First-principles data

CoPd3 [R-3m] (at 5 GPa) was studied in DFT (LDA), where its average volume per atom equals 13.0 Å^3/atom. hexagonal Kr [P6₃/mmc] was studied in PBEsol+D3(BJ), where its average volume per atom equals 45.4 Å^3/atom. Within rVV10, monoclinic C₈H₆Se₂ [P2₁/c] is found to have an average volume per atom of 12.0 Å^3/atom. Within rev-vdW-DF2, rhombohedral N₂O₂Pt [R3̄m] is found to have an average volume per atom of 13.7 Å^3/atom. rhombohedral Pd₃Al₂Sn₃ intermetallic [R3̄m] was studied in SOGGA11, where its average volume per atom equals 19.6 Å^3/atom. tetragonal BrCdCl₂Rb [P4/mmm] (uniaxial [001] strain of +1%) was studied in CHGNet 0.3.0 (machine-learned potential), where its average volume per atom equals 31.7 Å^3/atom. orthorhombic GaKOSe [Pmm2] was studied in DFT (LDA), where its average volume per atom equals 21.6 Å^3/atom. HfIr2VO8 [C222] was studied in DFT-PBEsol, where its average volume per atom equals 12.2 Å^3/atom. monoclinic C₅H₄N₂Se₂ [P2₁/m] ((010) plane strained biaxially by +2%) was studied in PET-MAD-S 1.6+D3(BJ) (machine-learned potential), where its average volume per atom equals 12.3 Å^3/atom. Within DFT (LDA), orthorhombic cesium thallium fluoride CsTlF₂ [Amm2] is found to have an average volume per atom of 22.9 Å^3/atom. cubic Pu₄S₃Se [Pm3̄m] ((001) plane strained biaxially by +1.6%) was studied in DFT-PBEsol, where its average volume per atom equals 22.4 Å^3/atom. cubic O₂Si [Fd3̄m] was studied in CHGNet 0.3.0 (machine-learned potential), where its average volume per atom equals 17.3 Å^3/atom. In the lab, it shows a volume of 15.04 Å³/atom (diffraction). monoclinic C₃Ge₃Si₈Sn₂ [Pm] (at a pressure of 4.5 GPa) was studied in DFT-r2SCAN, where its average volume per atom equals 17.2 Å^3/atom. Within DFT-HSE06, tetragonal BeGeLiNaSe₄ [I4̄] (uniaxial [001] strain of +1%) is found to have an average volume per atom of 23.2 Å^3/atom. hexagonal bismuth copper silver oxide Bi₂CuAgO₄ [P6̄m2] was studied in DFT-PBEsol, where its average volume per atom equals 17.6 Å^3/atom. gamma AlTi (uniaxial [001] strain of +1%) was studied in DFT-PBEsol, where its average volume per atom equals 15.8 Å^3/atom. Se2S [P21] (at 4 GPa) was studied in PET-OMAD-S+D3(BJ) (machine-learned potential) (remark: doubtful), where its average volume per atom equals 19.8 Å^3/atom. monoclinic strontium molybdenum oxide Sr₃MoO₆ [P2₁/c] was studied in DFT-r2SCAN, where its average volume per atom equals 14.8 Å^3/atom. trigonal barium manganese osmium oxide BaMnOsO₆ [P3̄1m] was studied in PET-OMat-S (machine-learned potential), where its average volume per atom equals 15.3 Å^3/atom. Within DFT-PBEsol, orthorhombic rubidium niobium sulfide RbNbS₃ [Amm2] is found to have an average volume per atom of 23.6 Å^3/atom. Within r²SCAN+D3(BJ), rhombohedral At₂ClLa [R3m] is found to have an average volume per atom of 39.6 Å^3/atom. rhombohedral GeSeSnTe [R3m] (uniaxial [0001] strain of +3%) was studied in r²SCAN+rVV10, where its average volume per atom equals 27.8 Å^3/atom. Within PET-MAD-S 1.6 (machine-learned potential), tetragonal Pb₂Sb₄SiSn [I4̄] (at a pressure of 4.5 GPa) is found to have an average volume per atom of 26.2 Å^3/atom. Within EAM (force field), Co5Ni [Cmmm] (+0.8% uniaxial strain along [100]) is found to have an average volume per atom of 11.1 Å^3/atom.